MACE-MPA-0 (machine-learned potential) gives Ru3GdSi2 (space group P6/mmm, no. 191) a V/N of 16.5 Å³/atom.
In experiments on Gd2SnS5 (Pbam), the volume is 20.85 Å³/atom (293 K, diffraction). PBE+U gives Gd2SnS5 (space group Pbam) a V/N of 21.6 Å³/atom.
BLYP gives SnInAu6 (space group P4/mmm, no. 123) a V/N of 21.2 Å³/atom.
As measured, ZrN (Fm-3m) has a volume of 11.99 Å³/atom (diffraction). DFT-r2SCAN gives B1 zirconium nitride a V/N of 12.1 Å³/atom.
PET-OMAD-S (machine-learned potential) predicts that GeSi5C5Sn (space group R3, no. 146) (-2% (0001) biaxial strain) has a V/N of 12.2 Å³/atom.
PBE+D3(BJ) gives InGaP2 (space group P3m1) (+2% uniaxial strain along [11-20]) a V/N of 23.5 Å³/atom.
CHGNet 0.3.0 (machine-learned potential) predicts that TaWC2 (space group P4/mmm) (+3.6% biaxial strain in the (100) plane) has a V/N of 11.1 Å³/atom.
MEAM (force field) gives Co3Fe (space group P4/mmm, no. 123) (+2% (001) biaxial strain) a V/N of 11.4 Å³/atom.
DFT-PBE gives Ni3Pt (space group C2/m, no. 12) (ferromagnetically ordered) a V/N of 12.3 Å³/atom.
PET-OMat-S (machine-learned potential) predicts that Ti6NbN7 (space group R-3m) (at 6 GPa) has a V/N of 9.6 Å³/atom.
PET-OMAD-S (machine-learned potential) predicts that Bi2Hf3S3 (space group P-62m, no. 189) has a V/N of 23.3 Å³/atom.
Measurements on unstrained AlH3 (Pnnm) find a volume of 9.52 Å³/atom (293 K, diffraction). MACE-MPA-0 (machine-learned potential) gives aluminum hydride (space group R-3c, no. 167) (-2.4% (0001) biaxial strain) a V/N of 8.6 Å³/atom.
DFT-PBE gives SnHfGe2O8 (space group I-4m2, no. 119) a V/N of 12.0 Å³/atom.
Experimentally, unstrained SrTiO3 (Pm-3m) has a volume of 11.85 Å³/atom (diffraction). MACE-MPA-0 (machine-learned potential) predicts that cubic SrTiO3 (space group Pm-3m) (-3% biaxial strain in the (001) plane) has a V/N of 11.8 Å³/atom.
PET-MAD-S 1.6 (machine-learned potential) predicts that SnSi6C7 (space group R3m) (+3% uniaxial strain along [11-20]) has a V/N of 11.4 Å³/atom.
PBE+D3(BJ) predicts that InAuRbCsCl6 (space group F-43m, no. 216) has a V/N of 28.6 Å³/atom.
GFN1-xTB (tight binding) predicts that InGa5N6 (space group P31m) (-1% biaxial strain in the (10-10) plane) has a V/N of 13.4 Å³/atom.
DFT-PBEsol gives Mg2CdZnO4 (space group P3m1) (P3m1 order with 40% unlike pairs) a V/N of 12.9 Å³/atom.
LDA+SOC predicts that Al4P2AsSb (space group Pmm2) (at 8 GPa) has a V/N of 20.7 Å³/atom.
In experiments on MnSe (P63mc) at ambient pressure, the volume is 24.70 Å³/atom (diffraction). BLYP predicts that manganese selenide (space group R-3m, no. 166) (at a pressure of 2 GPa) has a V/N of 20.3 Å³/atom.
DFT (LDA) predicts that Chevrel-type Mo6LuS8 has a V/N of 16.9 Å³/atom.
Stillinger-Weber (force field) predicts that Zn5Cd3S5Se3 (space group Cm, no. 8) ([010] axis strained uniaxially by +1.6%) has a V/N of 22.9 Å³/atom.
DFT-r2SCAN gives InAlHf2O6 (space group P4/mmm) a V/N of 13.2 Å³/atom.
DFT-PBEsol gives Zn2MgTe3 (space group P3m1, no. 156) a V/N of 29.7 Å³/atom.